Task: estimate the HSE06 result for Ga4Nb3O14 in P-1.
Answer: theoretical E_g^dir 2.11 eV

Q: What does r2SCAN+rVV10 give for GaAl5Sb4As2 in P-4m2?
A: The theoretical E_g^dir is 1.17 eV.

Task: estimate the HSE06 result for Ag2CdSnSe4 in I-4.
Answer: theoretical E_g^dir 0.88 eV and theoretical band gap in the presence of spin-orbit coupling 0.81 eV

Q: What does HSE06 give for YSc2AlO6 in Cmc21?
A: The theoretical E_g^dir is 6.22 eV and the theoretical band gap in the presence of spin-orbit coupling is 6.07 eV.

Q: What does HSE06 give for InAlN2 in Pmc21?
A: The theoretical E_g^dir is 2.54 eV.
In experiments on Al0.5In0.5N (alloy, wurtzite, P63mc), the optical gap is 2.56 eV (film, sputtered on sapphire, degenerate n-type 10^20-10^21 cm-3, Burstein-Moss shifted).

Task: estimate the HSE06 result for ordered Ba0.5Sr1.5MnTiO6 in P63/mmc.
Answer: theoretical E_g^dir 3.55 eV

Task: estimate the HSE06 result for HfV4O12 in R-3.
Answer: theoretical E_g^dir 3.50 eV and calculated density 3.45 g/cc

Q: What does HSE06 give for BN2S2OF7 in P21/m?
A: The theoretical E_g^dir is 7.54 eV.

Q: What does HSE06 give for ordered RbZnSb0.5As0.5 in Pmmn?
A: The theoretical E_g^dir is 0.97 eV and the theoretical band gap in the presence of spin-orbit coupling is 0.87 eV.

Task: estimate the HSE06 result for ordered FeGa2.5Al0.5 in C2/m.
Answer: theoretical E_g^dir 1.49 eV

Task: estimate the HSE06 result for Ag2S3 in C2/c.
Answer: theoretical E_g^dir 1.88 eV and theoretical band gap in the presence of spin-orbit coupling 1.46 eV

Q: What does HSE06 give for Na3AlTe3 in P21/c?
A: The theoretical E_g^dir is 2.99 eV and the theoretical band gap in the presence of spin-orbit coupling is 2.75 eV.

Q: What does HSE06 give for SrSO4 in P212121?
A: The theoretical E_g^dir is 7.44 eV and the calculated density is 3.53 g/cc.
As measured, SrSO4 (celestine, Pnma) has a density of 3.96 g/cm³.

Q: What does HSE06+D3 give for CsMg2SbTe in P-3m1?
A: The theoretical E_g^dir is 1.60 eV, the theoretical band gap in the presence of spin-orbit coupling is 1.35 eV, the calculated density is 4.21 g/cc and the ΔE vs. competing phases is 56 meV atom⁻¹.

Q: What does B3LYP give for Bi5GaSi6O21 in P1?
A: The theoretical E_g^dir is 5.01 eV, the calculated density is 5.67 g/cc and the ΔE vs. competing phases is 89 meV atom⁻¹.

Task: estimate the HSE06 result for SrRuH8 in I4mm.
Answer: theoretical E_g^dir 4.78 eV and theoretical band gap in the presence of spin-orbit coupling 4.74 eV

Q: What does HSE06 give for Cs6ZnSb2Te in R-3m?
A: The theoretical E_g^dir is 1.88 eV and the theoretical band gap in the presence of spin-orbit coupling is 1.58 eV.

Q: What does HSE06 give for Y3BiO6 in R-3?
A: The theoretical E_g^dir is 3.86 eV.

Q: What does HSE06 give for Cu2HgSnSeS3 in Cm?
A: The theoretical E_g^dir is 0.62 eV and the theoretical band gap in the presence of spin-orbit coupling is 0.61 eV.

Task: estimate the HSE06 result for TlPrS2 in R-3m (remark: 4f levels left out).
Answer: theoretical E_g^dir 2.96 eV and theoretical band gap in the presence of spin-orbit coupling 2.14 eV

Task: estimate the r2SCAN+rVV10 result for (H3O)Ti2O3(HF)F3·2H2O in P21 (no spin).
Answer: theoretical E_g^dir 1.06 eV

Task: estimate the HSE06 result for AgHBrF in Cmc21.
Answer: theoretical E_g^dir 2.98 eV and theoretical band gap in the presence of spin-orbit coupling 2.90 eV

Task: estimate the r2SCANh result for La7Cu8RhO16 in P-1.
Answer: theoretical E_g^dir 2.63 eV, calculated density 5.58 g/cc and ΔE vs. competing phases 52 meV atom⁻¹

Q: What does HSE06 give for Ga2MoO6 in P42/mnm?
A: The theoretical E_g^dir is 2.00 eV.

Task: estimate the HSE06 result for CrTaO4 in I41md.
Answer: theoretical E_g^dir 4.06 eV, calculated density 7.59 g/cc and ΔE vs. competing phases -17 meV atom⁻¹
Measurements on CrTaO4 (alloy, P42/mnm) find a band gap of 2.82 eV (UV-vis diffuse reflectance).

Q: What does HSE06 give for π-SnSe?
A: The theoretical E_g^dir is 1.63 eV and the theoretical band gap in the presence of spin-orbit coupling is 1.55 eV.
In the lab, SnSe (cubic pi-SnS type, 64 atoms per cell, P213) shows a band gap of 1.28 eV (nanostructure, UV-vis-NIR absorption). In the lab, SnSe (orthorhombic (GeS-type, Pnma)) shows a smallest direct gap of 1.07 eV (single crystal, 20 K, photoreflectance).

Q: What does r2SCAN+rVV10 give for NaInZrTeSe6 in C2?
A: The theoretical E_g^dir is 1.43 eV.

Q: What does HSE06+D3 give for ZnCl2 in P-3m1?
A: The theoretical E_g^dir is 5.99 eV and the calculated density is 3.64 g/cc.
Measurements on ZnCl2 (phase not stated) find a density of 2.904 g/cm³ (298 K).

Task: estimate the r²SCAN result for Li4TlBiO6 in C2.
Answer: theoretical E_g^dir 1.62 eV

Q: What does r2SCANh give for Cs2GaTaSe4S in C2?
A: The theoretical E_g^dir is 1.15 eV, the calculated density is 4.84 g/cc and the ΔE vs. competing phases is 17 meV atom⁻¹.

Task: estimate the HSE06 result for ordered Sn1.5Ge0.5O3 in R3.
Answer: theoretical E_g^dir 3.70 eV and theoretical band gap in the presence of spin-orbit coupling 3.42 eV

Task: estimate the HSE06 result for KInTe2 in P-4m2.
Answer: theoretical E_g^dir 1.44 eV